DFT results

Within rVV10, CoZnI3Br in P1 is found to have a calculated E_gap of 0.83 eV.
Within PBEsol, Li2SnGeSe2S2 in Fmm2 is found to have a cell volume per atom of 21.0 A^3/atom.
Within HSE06, InB3Sb2As2 in Amm2 (-1.5% isotropic strain within the (001) plane) (remark: without LO-TO splitting) is found to have a maximum zone-center phonon frequency (no LO-TO splitting) of 641 cm-1.
Within MS-PBEl, SrCuPF in P4/nmm is found to have a cell volume per atom of 17.5 A^3/atom.
Within r2SCAN, bcc Li is found to have a cell volume per atom of 21.0 A^3/atom. In the lab, Li (Im-3m) shows a volume of 21.05 Å³/atom (20 K, diffraction).
Within PBEsol, MgHgZn3S5 in R3m (remark: doubtful) is found to have a static εr of 10.4.
LaPtI in P-3m1 was studied in HSE06+D3, where its calculated E_gap equals 1.38 eV.
AgGaTe2 in I-42d was studied in PBEsol (remark: doubtful: the gap is so narrow that the bands may be inverted), where its electron effective mass m* equals 0.03 m_e.
Within mBEEF, Cd2Si2PSbAs2 in C2 (uniaxial strain ε = +2% along [010]) is found to have a cell volume per atom of 24.7 A^3/atom.
Cs2NaLuBr6 in Fm-3m (in the Cs2NaLuCl6 lattice) was studied in HSE06, where its calculated Eg (direct) equals 5.703 eV.
Within HSE06, WZ AlAs (at p = 3 GPa) is found to have a calculated Eg (direct) of 2.677 eV. Experiment gives AlAs (F-43m) at ambient pressure a smallest direct gap of 3.0 eV (approximate).
Within rSCAN, MgPb2HgTe4 in Pm is found to have a calculated E_gap of 0.69 eV.